Q: What does PET-OMat-S (machine-learned potential) give for trigonal Ni2AgSn2 (P3m1)?
A: The volume per atom is 17 Å^3/atom.

Q: What does MACE-MPA-0 (machine-learned potential) give for orthorhombic CaLaPdZn (Amm2)?
A: The volume per atom is 26 Å^3/atom.

Task: estimate the PET-OMAD-S (machine-learned potential) result for Hf6NiGe2 (P-62m) (-0.5% uniaxial strain along [0001]).
Answer: volume per atom 19 Å^3/atom

Q: What does OFR2 give for AlB2-type titanium diboride (P6/mmm)?
A: The volume per atom is 9 Å^3/atom.
As measured, TiB2 (P6/mmm) has a volume of 8.55 Å³/atom (diffraction).